Computed values

| Compound | Symmetry | Case | experiment | Functional | Remark | Result |
|---|---|---|---|---|---|---|
| LiGaSi | P6$_3$/mmc | - | - | rSCAN | - | E$_{form}$ -0.1 eV atom⁻¹ |
| RhPdCu$_6$ | P4/mmm | fixed RhNiCu$_6$ cell | - | MS2 | doubtful | electronic density of states near the Fermi level (within about 0.2 eV) 0.665 states/eV per atom |
| TaPd$_2$ | I4/mmm | - | - | r²SCAN | - | E$_{form}$ -0.5 eV atom⁻¹ |
| V$_2$Pd | P4/nmm | pressurized to 6 GPa | - | DFT-LDA | - | V/N 13 Å3/atom |
| InTlSe$_2$ | R3m | - | InTlSe2 (I4/mcm): volume 27.90 Å³/atom (diffraction) | GGA-PBEsol | - | V/N 26 Å3/atom |
| BaSr$_3$Ge$_2$Se$_8$ | Pm | - | - | DFT-LDA | - | directional harmonic mean hole mass ⟨1/m$_h$*⟩⁻¹ 0.417 m₀ |
| 2H-MoTe2 | P63/mmc | at 2 GPa | MoTe2 (P63/mmc) at ambient pressure: thermal conductivity 19 W/(m K) (single crystal, in the basal plane, 300 K, beam-offset TDTR), thermal conductivity 2.5 W/(m K) (single crystal, along c, 300 K, TDTR) | rev-vdW-DF2 | - | lowest optical phonon frequency at Γ (imaginary shown as negative) 31.77 1/cm; average lattice thermal conductivity at 300 K 16.10 W/(m·K); lattice thermal conductivity κ$_⊥$ (normal to c) at 300 K 21.80 W/(m·K); κ$_L$ along the c axis at 300 K 4.708 W/(m·K); lattice thermal conductivity (κ$_{xx}$ + κ$_{yy}$ + κ$_{zz}$)/3 at 300 K with one isotope per element 17.20 W/(m·K) |
| AuCu$_3$Li$_4$ | P4/mmm | - | - | r²SCAN | doubtful: two programs disagree under PBEsol | unit cell dimension c 7.748 Å |
| K$_2$CdThTe$_4$ | P2/m | - | - | r²SCAN | - | V/N 37 Å3/atom |
| Ba$_2$MnTeO$_6$ | Fm-3m | - | - | r²SCAN | not the ground state; without LO-TO splitting | highest phonon wavenumber at q = 0 (without LO–TO splitting) 658 1/cm |
| Mg3SSeTe | Imm2, No. 44 | - | - | PET-OMat-S (machine-learned potential) | - | G$_{VRH}$ 15.55 GPa; Young's modulus E in the Hill approximation 41.73 GPa; Hill-averaged Poisson ratio 0.341; polycrystalline P-wave velocity 4.568 km/s; polycrystalline shear wave velocity 2.242 km/s; θ$_D$ from the mean sound velocity 247.2 K |
| Li$_2$CdSnBr$_6$ | R3 | - | - | AM05 | doubtful | effective mass of electrons 1.04 m₀ |
| LuOI | P4/nmm | fixed LaOI cell | - | DD-r2SCANH | - | calculated band gap 4.9 eV |
| VTaP$_2$ | Imm2 | - | - | GGA-PBEsol | without LO-TO splitting | highest phonon wavenumber at q = 0 (without LO–TO splitting) 409 1/cm |
| ZnNbF$_6$ | P312 | - | - | GGA-PBEsol | - | C$_{33}$ 103.2 GPa; C$_{44}$ 34.94 GPa; Hill-averaged Poisson ratio 0.296; polycrystalline P-wave velocity 4.209 km/s; polycrystalline shear wave velocity 2.264 km/s; θ$_D$ from the mean sound velocity 321.1 K |
| CdP$_2$ | Pna2$_1$ | - | a = 9.9, b = 5.408, c = 5.171 Å (diffraction, on the paper's own axes), density 4.19 g/cm³ (α, single crystal, directly measured density) | r²SCAN | - | a 9.935 Å; unit-cell edge length b 5.432 Å; unit cell dimension c 5.200 Å; theoretical density 4.127 g/cc; average nearest-neighbor distance 2.299 Å; average bond length from Cd to its 4 closest atoms 2.589 Å |
| Sc$_2$CoAg | P4/mmm | pressurized to 1.5 GPa | - | GGA-PBEsol | - | net spin moment 0.1 μ_B/atom |
| ScHfN$_2$ | P6$_3$/mmc | - | - | r²SCAN | - | room-temperature resistivity 20 μΩ·cm |
| Sr$_2$TeBr$_2$ | R-3m | - | - | DFT-LDA | - | calculated direct band gap 3.018 eV |
| ThCr2Si2-type LaCo2P2 | I4/mmm | at 2 GPa | - | MACE-MPA-0 (machine-learned potential) | - | lowest optical phonon frequency at Γ (imaginary shown as negative) 102.6 1/cm |
| BiSe$_2$S$_3$F | P1 | - | - | DFT-LDA | - | E$_{form}$ -0.5 eV atom⁻¹ |
| PtB$_2$ | Pmmn | - | - | GGA-PBEsol | - | V/N 10 Å3/atom |
| Cs$_2$MgH$_4$ | I4/mmm | (100) in-plane biaxial strain of -2.4% | unstrained Cs2MgH4 (Pnma): volume 23.59 Å³/atom (diffraction) | MACE-MPA-0 (machine-learned potential) | - | V/N 19 Å3/atom |
| K$_2$SiCl$_6$ | Fm-3m | - | - | RS-DDH | - | calculated band gap 6.2 eV |